Computed values

tetragonal Th2MgGe2 (P4/mbm, No. 127) by DFT (r2SCAN) -> volume per atom 24.4 Å3/atom
alpha-zirconium, spin-unpolarized by r2SCAN+rVV10 -> volume per atom 23.3 Å3/atom; vs measured: Zr (P63/mmc): volume 23.28 Å³/atom (diffraction)
cubic Ag32F (Pm-3m, No. 221), spin-unpolarized by DFT (r2SCAN) -> volume per atom 17.3 Å3/atom
tetragonal GdCoAl5 (P4/mmm, No. 123) by r2SCAN+rVV10 -> volume per atom 17.1 Å3/atom
orthorhombic Li3BS3 (lithium orthothioborate) (Pnma, No. 62) by DFT (r2SCAN) -> volume per atom 18.1 Å3/atom; vs measured: volume 18.05 Å³/atom (293 K, diffraction)
tetragonal Cs3Ca2Cl7 (I4/mmm, No. 139) by r2SCAN+rVV10 -> volume per atom 33.1 Å3/atom
trigonal ordered Mg0.8Cd0.2Te (P3m1, No. 156) by r2SCAN+rVV10 -> volume per atom 33.6 Å3/atom
rhombohedral Nd2Zn15Ge2 (R-3m, No. 166) by DFT (r2SCAN) -> volume per atom 16.3 Å3/atom; vs measured: volume 16.53 Å³/atom (diffraction)
chalcopyrite silver aluminium sulfide, spin-unpolarized by r2SCAN+rVV10 -> volume per atom 21.0 Å3/atom; vs measured: AgAlS2 (I-42d): volume 20.80 Å³/atom (diffraction)
monoclinic Ba8Nb15SbO48 (Cm, No. 8) by r2SCANh -> volume per atom 13.9 Å3/atom
YPd8Cu4 (I4/mmm) by DFT (r2SCAN) -> volume per atom 14.9 Å3/atom
orthorhombic La2IrGa (Amm2, No. 38) by DFT (r2SCAN) -> volume per atom 25.8 Å3/atom
luzonite Ga3AlAs4 (P-43m) by hybrid DFT (HSE06) -> volume per atom 22.9 Å3/atom
monoclinic Sb(BF4)F4 (P21/c, No. 14) by r2SCAN+rVV10 -> volume per atom 12.8 Å3/atom
rutile chromium dioxide by DFT (r2SCAN) -> volume per atom 9.4 Å3/atom; vs measured: volume 9.50 Å³/atom (diffraction)
Mg2CdZn2Te5 (C2) by r2SCAN+rVV10 -> volume per atom 31.4 Å3/atom
orthorhombic K2CuCl3 (potassium trichlorocuprate(I)) (Pnma, No. 62) by DFT (r2SCAN) -> volume per atom 25.7 Å3/atom
triclinic Mg4TiN4 (P-1, No. 2) by r2SCAN+rVV10 -> volume per atom 11.8 Å3/atom
tetragonal Sr24Hf3MoO32 (P4/mmm, No. 123) by DFT (r2SCAN) -> volume per atom 17.3 Å3/atom
Nb3Mo (Fm-3m) by DFT (r2SCAN) -> volume per atom 17.3 Å3/atom
monoclinic PbCu3Ni4V16O48 (C2, No. 5) by DFT (r2SCAN) -> volume per atom 13.3 Å3/atom
monoclinic Cu2ZnGeTe2S2 (C2, No. 5) by DFT (r2SCAN) -> volume per atom 22.5 Å3/atom
Al4As2O9 (Pbam) by DFT (r2SCAN) -> volume per atom 11.3 Å3/atom
MgZn2-type ZrRu2 by DFT (r2SCAN) -> volume per atom 16.4 Å3/atom; vs measured: volume 16.23 Å³/atom (diffraction)